First-principles data

Formula  Space group  experiment  Functional  Volume per atom [Å³ per atom]
Sn$_2$P$_3$O$_{10}$  No. 11  -  r²SCAN  14
SrPb$_2$CdCl$_8$  No. 10  -  r²SCAN+rVV10  30
ScZrVNi3  R3m  -  r²SCAN  14
NaAcTiO$_4$  No. 129  -  r²SCAN  14
SrYAu$_2$  No. 123  -  r²SCAN  25
Sc2I2Cl  C2/m  -  r²SCAN+rVV10  31
Y$_2$RuAuAl$_4$  No. 38  -  r²SCAN  19
MgV$_8$O$_{20}$  No. 6  -  r²SCAN+U+rVV10  12
Sr$_2$Ca$_2$Cu$_3$GaO$_9$  No. 46  -  r²SCAN  12
LaSc$_2$Zr  No. 47  -  r²SCAN  27
CuNiSe$_3$  No. 12  -  r²SCAN  19
AgAuSn4  P2/m  -  r²SCAN  25
La$_5$Rh$_2$Ag  No. 140  -  r²SCAN  29
ScZr$_2$C$_2$  No. 71  -  r²SCAN  16
AgCu$_2$PuCl$_8$  No. 2  -  r²SCAN+U+rVV10  24
TlSmGeBr$_6$  No. 149  -  r²SCAN+rVV10  35
Mg3HfPd4  P4/mmm  -  r²SCAN  17
GdTl3  Pm-3m  volume 25.79 Å³/atom (diffraction)  r²SCAN  27
RbBa$_2$TaO$_5$  No. 71  -  r²SCAN  18
YAgIn  No. 189  -  r²SCAN  23
MnNi$_6$Ge  No. 123  -  r²SCAN  11
YScZn  No. 194  -  r²SCAN  23
Cu$_3$AsS$_3$  No. 15  -  r²SCAN  18
BaCaBiSbO$_6$  No. 16  -  r²SCAN  15
RbSrIrCl$_6$  No. 149  -  r²SCAN+rVV10  31
KSnSe$_3$  No. 2  -  r²SCAN+rVV10  31
Ag$_5$Zn$_5$Ga$_2$  No. 12  -  r²SCAN  16
KLa$_2$CuS$_4$  No. 63  -  r²SCAN+rVV10  26
NaGdBr4  P-1  -  r²SCAN+rVV10  29
Cu$_2$NiAsS$_4$  No. 121  -  r²SCAN  18
TiPS  No. 71  -  r²SCAN  15
GaSnTe  R-3m  -  r²SCAN+rVV10  32